{"compound": "La2Pt3ZnSi4", "space_group": "P-4m2", "method": "r²SCAN", "magnetic moment [μB per atom]": 0.00}
{"compound": "ScInSe3", "space_group": "Cmc21", "method": "r²SCAN", "magnetic moment [μB per atom]": 0.00}
{"compound": "molybdenum digermanide", "space_group": "P6222", "method": "PBEsol", "bulk modulus [GPa]": 181}
{"compound": "TiS", "space_group": "P-6m2", "system": "(11-22) surface", "method": "r2SCAN+rVV10", "surface energy [J/m²]": 1.89}
{"compound": "Cu4P3Se4", "space_group": "P-1", "method": "r²SCAN", "magnetic moment [μB per atom]": 0.00}
{"compound": "MoO(SO4)", "space_group": "P-1", "method": "HSE06", "volume [Å³ per atom]": 12.8}
{"compound": "Sc15RhMo8O48", "space_group": "Fmm2", "system": "(100) surface", "method": "r²SCAN", "surface energy [J/m²]": 0.93}
{"compound": "CaGdZn4", "space_group": "Imm2", "method": "r²SCAN", "volume [Å³ per atom]": 20.4}
{"compound": "YbMg2Bi2", "space_group": "P-3m1", "method": "r2SCAN+rVV10", "magnetic moment [μB per atom]": 0.00}
{"compound": "Dy2Ir2Zn", "space_group": "Immm", "system": "(001) slab", "method": "r²SCAN", "work function [eV]": 2.63}
{"compound": "Mg2Cd2Te3Se", "space_group": "C2", "method": "the study of doping limits (r2SCAN+rVV10, against HSE06's band edges)", "n-type doping limit below the conduction-band bottom [eV]": -0.12, "p-type doping limit above the valence-band top [eV]": 0.18}
{"compound": "Ba6La2Ga4O15", "space_group": "Cc", "method": "r²SCAN", "electronic permittivity": 3.95, "lowest optical vibration at Γ [cm⁻¹]": 29, "highest vibration at Γ, with the longitudinal shift [cm⁻¹]": 717}
{"compound": "CsSmW2O8", "space_group": "C2/c", "method": "HSE06", "remark": "4f levels left out", "theoretical band gap [eV]": 5.12}
{"compound": "AgCdAlTe3", "space_group": "C2221", "method": "r2SCAN+rVV10", "bulk modulus [GPa]": 47}
{"compound": "In2TeS2", "space_group": "I41md", "method": "r²SCAN", "binding energy of a hydrogen-like donor [meV]": 59.1, "orbital radius of a hydrogen-like donor [Å]": 15.4, "static permittivity that screens a point charge": 8.0}
{"compound": "Sc11Ge10", "space_group": "I4/mmm", "system": "Be interstitial", "method": "r²SCAN", "binding energy of one added Be atom [eV]": -1.37, "volume that one added Be atom takes up [Å³]": 11.6, "change of the cell's net moment with one Be atom added [μB]": 1.95}
{"compound": "La9Al3N2", "space_group": "P-3m1", "system": "(0001) surface", "method": "r²SCAN", "adsorption energy of whole H2 in r2SCAN [eV]": -0.11}
{"compound": "Ti4NiC2", "space_group": "I4/mmm", "system": "(112) slab", "method": "r²SCAN", "work function [eV]": 3.68}
{"compound": "Sc2MoO6", "space_group": "P42/mnm", "method": "r2SCAN+rVV10", "bulk modulus [GPa]": 201}
{"compound": "G-phase Mg6Ni16Ge7", "method": "r²SCAN", "shear modulus [GPa]": 66, "Young's modulus [GPa]": 172}
{"compound": "WMn2Ni9", "space_group": "P4/mmm", "method": "r²SCAN", "mean energy of a set of vacancies [eV]": 1.74}
{"compound": "TaNb2Si2", "space_group": "P4/mbm", "system": "(111) slab", "method": "r²SCAN", "work function [eV]": 4.43}
{"compound": "Cd5TeSe4", "space_group": "R3m", "method": "HSE06", "theoretical least direct gap [eV]": 0.81, "theoretical band gap with spin-orbit coupling [eV]": 0.52, "measured": "CdSe0.8Te0.2 (alloy, P63mc): band gap 1.56 eV (film, optical absorption)"}
{"compound": "SbTeSe4", "space_group": "P2/m", "method": "r2SCAN+rVV10", "remark": "with most of the surface rearranged", "elongation of the equilibrium shape": 1.15, "flatness of the equilibrium shape": 1.78, "share of the equilibrium shape on its main form of face [%]": 39, "mean surface energy of the equilibrium shape [J/m²]": 0.28, "formation energy of a 5 nm particle [eV per atom]": -0.022, "sphericity of the equilibrium shape": 0.86}
{"compound": "Ca3Mn2O7", "space_group": "Cmc21", "system": "(100) surface", "method": "r2SCAN+U", "remark": "with the H2O split", "adsorption energy of H2O on a metal or metalloid ion [eV]": -1.26, "adsorption energy of H2O on a metal or metalloid ion less that of NH3 [eV]": -0.64}
{"compound": "AlTi3N2 MAX phase", "system": "spin-restricted", "method": "r²SCAN", "formation energy [eV per atom]": -1.51}
{"compound": "CrVMoO7", "space_group": "P-1", "method": "r2SCANh", "theoretical band gap [eV]": 3.32}
{"compound": "Zr5N6", "space_group": "C2/m", "system": "Zn interstitial", "method": "r²SCAN", "remark": "with one Zr atom pushed out of its site", "voltage for one added Zn atom [V]": 0.06, "volume that one added Zn atom takes up [Å³]": 1.2}
{"compound": "Cu2ZnGeTe2S2", "space_group": "C2", "method": "r²SCAN", "volume [Å³ per atom]": 22.5}
{"compound": "TiMnPt2", "space_group": "P4/mmm", "system": "(212) slab", "method": "r²SCAN", "surface energy [J/m²]": 1.96}
{"compound": "NaNi5Ge3", "space_group": "Cmcm", "method": "r²SCAN", "formation energy [eV per atom]": -0.24}
{"compound": "InSiS3", "space_group": "P-31m", "method": "derived from a search for surface states (r2SCAN+rVV10)", "share of the crystal's semilocal gap that the face keeps [%]": 100}